DFT-PBE predicts that O3-NaCoO₂ (remark: doubtful) has a direction-averaged hole mass mh (harmonic mean) of 4.381 m_0. PET-OMat-S (machine-learned potential) predicts that TaVWC2 (R3m) has a heat of formation of -0.4 eV per atom. B3LYP predicts that cubic BaF₂ (No. 225) (-2.4% [001] uniaxial strain) has a calculated band gap of 9.1 eV. Experimentally, unstrained BaF2 (Fm-3m) has a band gap of 10.5 eV. DFT-PBEsol gives Na₂HgO₂ (No. 139) (at 2.5 gigapascals) a unit-cell parameter a of 3.328 Å, a c-axis lattice parameter of 13.25 Å, a crystallographic density Dx of 6.302 g cm⁻³, a mean NN distance of 2.112 Å, a shortest O–neighbor distance in the first coordination shell of 1.984 Å and a maximum first-shell bond length around oxygen of 1.984 Å. In experiments on Na2HgO2 (I4/mmm) at ambient pressure, a = 3.42 Å.